Relaxed structures from a DFT study of interstitial Pd in MoTe2 (P63/mmc)

They can include metastable forms and reference structures, such as a clean host or a free molecule. Learned potentials proposed many of the starting structures, and made any amorphous part.

A periodic cell (Mo18PdTe36), relaxed in DD-RSH-CAM:
55
Lattice="10.6266 0 0 5.3133 9.2029 0 0 0 14.1809" pbc="T T T"
Pd 3.521 2.027 0.551
Te 1.603 0.93 1.829
Te 5.469 0.954 1.825
Te 8.852 1.03 1.84
Te 7.101 4.101 1.84
Te 10.623 4.096 1.839
Te 3.557 4.256 1.823
Te 5.315 7.153 1.839
Te 8.857 7.156 1.838
Te 12.4 7.159 1.834
Mo 3.531 2.037 3.489
Mo 7.111 2.066 3.631
Mo 10.587 2.06 3.632
Mo 5.342 5.122 3.629
Mo 8.86 5.117 3.614
Mo 12.374 5.129 3.619
Mo 7.075 8.138 3.631
Mo 10.631 8.149 3.619
Mo 14.162 8.175 3.615
Te 1.805 1.042 5.331
Te 5.276 1.045 5.326
Te 3.542 4.046 5.327
Te 8.851 1.017 5.409
Te 7.105 4.104 5.405
Te 10.626 4.101 5.401
Te 5.306 7.156 5.407
Te 8.863 7.157 5.4
Te 12.402 7.159 5.404
Te 3.542 2.045 8.825
Te 10.611 2.047 8.788
Te 7.097 2.05 8.79
Te 5.325 5.119 8.789
Te 8.857 5.114 8.84
Te 12.385 5.121 8.787
Te 7.079 8.165 8.787
Te 10.628 8.165 8.787
Te 14.167 8.178 8.837
Mo 1.725 0.995 10.556
Mo 5.368 0.992 10.559
Mo 8.858 1.052 10.587
Mo 7.067 4.081 10.586
Mo 10.656 4.077 10.586
Mo 3.544 4.155 10.56
Mo 5.34 7.146 10.586
Mo 12.375 7.146 10.584
Mo 8.859 7.192 10.586
Te 3.539 2.043 12.209
Te 8.857 5.112 12.342
Te 14.166 8.176 12.34
Te 7.08 2.039 12.367
Te 10.63 2.035 12.367
Te 5.309 5.111 12.367
Te 12.4 5.114 12.369
Te 7.078 8.186 12.367
Te 10.631 8.18 12.37
